Calculated properties

1. Se3TeZn4 [P-43m]: Stillinger-Weber (force field) (remark: without LO-TO splitting) highest phonon wavenumber at q = 0 (without LO–TO splitting) 323 1/cm
2. SnTeO4 [Cmmm]: MACE-MPA-0+D3(BJ) (machine-learned potential) (remark: without LO-TO splitting) highest phonon wavenumber at q = 0 (without LO–TO splitting) 606 1/cm
3. Ge3IrLa [I4mm], external pressure of 2 GPa: MACE-MPA-0 (machine-learned potential) (remark: without LO-TO splitting) highest phonon wavenumber at q = 0 (without LO–TO splitting) 252 1/cm
4. Ga4SSeTe2 [P3m1]: DFT-LDA (remark: without LO-TO splitting) highest phonon wavenumber at q = 0 (without LO–TO splitting) 303 1/cm
5. rock-salt InTe, -3% axial strain along [001] at fixed cross-section: PBE+D3(BJ) (remark: without LO-TO splitting) highest phonon wavenumber at q = 0 (without LO–TO splitting) 123 1/cm
6. Al2AsGa2Sb3 [P-4m2]: GGA-PBEsol (remark: without LO-TO splitting) highest phonon wavenumber at q = 0 (without LO–TO splitting) 345 1/cm
7. Tl [P63/mmc]: SevenNet-0 (machine-learned potential) (remark: without LO-TO splitting) highest phonon wavenumber at q = 0 (without LO–TO splitting) 31 1/cm
8. Janus SSeSn, +1.5% (0001) biaxial strain: DFT-LDA (remark: without LO-TO splitting) highest phonon wavenumber at q = 0 (without LO–TO splitting) 299 1/cm
9. Al2NP [R3m]: PET-OMAD-S (machine-learned potential) (remark: without LO-TO splitting) highest phonon wavenumber at q = 0 (without LO–TO splitting) 647 1/cm
10. AlInO3 [R32]: MACE-MPA-0 (machine-learned potential) (remark: without LO-TO splitting) highest phonon wavenumber at q = 0 (without LO–TO splitting) 654 1/cm
11. 1T-PtSe2 [P-3m1], external pressure of 2 GPa: vdW-DF-cx (remark: without LO-TO splitting) highest phonon wavenumber at q = 0 (without LO–TO splitting) 222 1/cm
12. FeCuBC [Amm2]: PET-OMat-S (machine-learned potential) (remark: not the ground state; without LO-TO splitting) highest phonon wavenumber at q = 0 (without LO–TO splitting) 982 1/cm
13. HfVMo2 [P2/m]: GGA-PBEsol (remark: without LO-TO splitting) highest phonon wavenumber at q = 0 (without LO–TO splitting) 265 1/cm
14. zinc-blende GeSi: GFN1-xTB (tight binding) (remark: without LO-TO splitting) highest phonon wavenumber at q = 0 (without LO–TO splitting) 332 1/cm; vs measured: Si0.5Ge0.5 (diamond-type random alloy, Fd-3m): highest zone-centre phonon = 490 cm⁻¹ (film, 300 K, Raman scattering)
15. CdS3Zn2 [Imm2], -0.5% (100) biaxial strain: GGA-PBE (remark: without LO-TO splitting) highest phonon wavenumber at q = 0 (without LO–TO splitting) 314 1/cm
16. KLaO6Ru2 [P4/mmm]: MACE-MPA-0 (machine-learned potential) (remark: without LO-TO splitting) highest phonon wavenumber at q = 0 (without LO–TO splitting) 666 1/cm
17. Al2SeTe [R3m], in the unit cell of Ga2TeSe: DFT-LDA (remark: without LO-TO splitting) highest phonon wavenumber at q = 0 (without LO–TO splitting) 448 1/cm
18. CaCdCl4, ultrathin sheet, -3% in-plane uniaxial strain perpendicular to the shortest lattice vector: PET-OMat-S (machine-learned potential) (remark: without LO-TO splitting) highest phonon wavenumber at q = 0 (without LO–TO splitting) 264 1/cm
19. K2PdCl4 [P4/mmm]: r²SCAN (remark: without LO-TO splitting) highest phonon wavenumber at q = 0 (without LO–TO splitting) 323 1/cm; vs measured: highest zone-centre phonon = 332 cm⁻¹ (powder, far-infrared spectrum)
20. CdSSeZn [P3m1], -2.4% (0001) biaxial strain: SevenNet-0 (machine-learned potential) (remark: without LO-TO splitting) highest phonon wavenumber at q = 0 (without LO–TO splitting) 271 1/cm
21. Pb3ZrTi2O9 [P4/mmm]: SevenNet-l3i5 (machine-learned potential) (remark: without LO-TO splitting) highest phonon wavenumber at q = 0 (without LO–TO splitting) 709 1/cm
22. O4SiSn [Pc]: rigid-ion Morse (force field) (remark: doubtful: it relaxed to a cell whose proportions differ from the given one's by over 8%; without LO-TO splitting) highest phonon wavenumber at q = 0 (without LO–TO splitting) 1027 1/cm
23. Ge2HfO8Si [Pmmm]: r²SCAN (remark: without LO-TO splitting) highest phonon wavenumber at q = 0 (without LO–TO splitting) 932 1/cm
24. Hf2O8SiSn [I-4m2]: GGA-PBE (remark: without LO-TO splitting) highest phonon wavenumber at q = 0 (without LO–TO splitting) 915 1/cm